DFT results

monoclinic SnPb7S6Se2 in P2/m, (100) in-plane biaxial strain of +3% by HSE06 hybrid DFT → cell parameter a 7.182 Å, lattice constant b 4.368 Å, c lattice constant 14.50 Å, calculated density 7.097 g/cm³, average nearest-neighbor distance 2.978 Å, minimum first-shell coordination distance d_min of Pb 2.944 Å
rock-salt HgS in Fm-3m by r2SCAN+D3(BJ) → polycrystalline transverse sound velocity 1.421 km/s, Debye temperature from elastic constants 174.1 K [expt.: HgS (cinnabar, P3121): transverse speed of sound = 1.27 km/s; HgS (phase not stated): Debye temperature = 152 K (calorimetric, extrapolated to 0 K)]
tetragonal AlGaCo2Mn2Ti2 in P-4m2 by DFT-LDA → minimum optical phonon frequency ω_min at the Γ point (imaginary modes negative) 160.7 cm⁻¹
monoclinic Sc2Hf2Pd9Pt3 intermetallic in C2/m by r2SCAN-L → mean density of states in a window of roughly ±0.4 eV centred on E_F 0.474 states/eV per atom
orthorhombic Ta6W5Mo intermetallic in Immm by DFT (PBEsol) → Debye temperature from elastic constants 279.2 K
trigonal Hf2N2Se in P-3m1 by HSE12 → computed E_g 1.7 eV
tetragonal HfMn2Ni9 intermetallic in P4/mmm, +1.5% uniaxial deformation along [100] by PET-OMat-S (machine-learned potential) → E(ε) − E(0) 1.219 meV per atom, uniaxial stress (tension positive) 2.260 GPa
orthorhombic Nb11W intermetallic in Immm, external pressure of 10 GPa by r2SCAN meta-GGA → longest W–X distance (X = first-shell neighbor) 2.787 Å, volumetric strain -4.863 %
monoclinic C12H6Se6 in C2/c by HSE06+D3(BJ) → computed E_g 1.7 eV
rhombohedral Si3Ge5 in R3m by evGW0@r2SCAN → computed E_g (direct) 1.386 eV
orthorhombic Co2IrGeSi2 in Amm2 by PET-OMat-S (machine-learned potential) → heat of formation -0.2 eV atom⁻¹
monoclinic C13H10N4O5 in C2 by rVV10 → volume per atom 10 A^3/atom [expt.: volume = 9.89 Å³/atom (120 K, diffraction)]
orthorhombic AlCaNO in Pca21 by DFT (PBEsol) → computed E_g 2.3 eV
ScTaO4 in Pnc2 by r2SCAN meta-GGA → energy per atom referenced to the P2/c atomic arrangement 17.14 meV per atom
monoclinic Ti2Hf3S5Se5 in Cm, under biaxial strain of -3% in the (010) plane, other dimensions fixed by HISS → computed E_g 0.7 eV
RbFeO6I in P312, at 10 GPa by HSE06 hybrid DFT → computed E_g 3.3 eV
K3MnCl5 in I4/mcm, spins alternating (101) planes by MGGAC → magnetization M 0.0 μB per atom
Ga4C3 in R-3m by vdW-DF-C09 (remark: doubtful: it includes the strain energy of another functional's geometry) → heat of formation 0.5 eV atom⁻¹
hexagonal hafnium chromium aluminum carbide (Hf2Cr2AlC3) in P63/mmc by MACE-MPA-0 (machine-learned potential) (remark: without LO-TO splitting) → ω_max(Γ) 581 cm⁻¹
orthorhombic PbSiC2 in Pmm2 by r2SCAN+rVV10 → cell parameter a 2.671 Å, lattice constant b 3.138 Å, c lattice constant 7.482 Å, calculated density 6.867 g/cm³, average nearest-neighbor distance 1.889 Å, minimum first-shell coordination distance d_min of Pb 2.520 Å
monoclinic ruthenium germanide (RuGe2) in C2/m by PET-OMat-S (machine-learned potential) → heat of formation -0.3 eV atom⁻¹
orthorhombic hafnium manganese nitride (Hf2Mn2N) in Cmmm, cell parameters taken from Hf2Ti2N by PBEsol+SOC → mean density of states in a window of roughly ±0.2 eV centred on E_F 0.892 states/eV per atom, highest spin magnetic moment among all atomic sites 3.004 Bohr magnetons, max. abs. orbital moment on a single atom 0.022 Bohr magnetons
monoclinic Cu4AuSn intermetallic in C2 by MACE-MPA-0 (machine-learned potential) → heat of formation 0.0 eV atom⁻¹
chalcopyrite AgInS2 in I-42d, -1.5% uniaxial strain along [110], other dimensions held by DFT (PBEsol) (remark: doubtful: the gap is so narrow that the bands may be inverted) → directional harmonic mean hole mass ⟨1/m_h*⟩⁻¹ 0.151 m_e